First-principles data

LiCo2CrO4 [P2/m] / r2SCAN+U / cell volume per atom 9.1 Å³/atom
NiCr2O4 [I41md] / DFT-r2SCAN / cell volume per atom 10.2 Å³/atom [observed: NiCr2O4 (I41/amd): volume 10.22 Å³/atom (200 K, diffraction)]
SrMnHf2O6 [Pmc21] / r2SCAN+U / cell volume per atom 13.1 Å³/atom
LaGaN2 [P21/c] / DFT-PBE / cell volume per atom 15.6 Å³/atom
KH [Fm-3m] / DFT-r2SCAN / cell volume per atom 22.6 Å³/atom [observed: volume 23.15 Å³/atom (diffraction)]
Pd6PbTe2 [I4mm] / DFT-r2SCAN / cell volume per atom 19.4 Å³/atom
YOs3B2 [P6/mmm] / DFT-r2SCAN / cell volume per atom 13.3 Å³/atom
CuInP2S6 [Cc] / DFT-PBE / cell volume per atom 24.7 Å³/atom
Mn2Ge [P4/nmm] / DFT-r2SCAN / cell volume per atom 14.7 Å³/atom
Hg3O2Cl [P-1] / r2SCAN+D4 / cell volume per atom 21.4 Å³/atom
ζ-Fe2N / DFT-r2SCAN / cell volume per atom 10.1 Å³/atom [observed: Fe2N (P-31m): volume 9.75 Å³/atom (diffraction)]
Ra2NiPoO6 [R-3m] / r2SCAN+U / cell volume per atom 15.4 Å³/atom
Ba2Mg12Ru3Sn2 [R-3m] / DFT-r2SCAN / cell volume per atom 22.4 Å³/atom
AgAsO3 [R-3] / r2SCANh / cell volume per atom 11.8 Å³/atom [observed: AgAsO3 (Pca21): volume 13.57 Å³/atom (diffraction)]
CuReO4 [I-4] / DFT-r2SCAN / cell volume per atom 22.9 Å³/atom
LiZnSb [F-43m] / r2SCAN+rVV10 / cell volume per atom 20.1 Å³/atom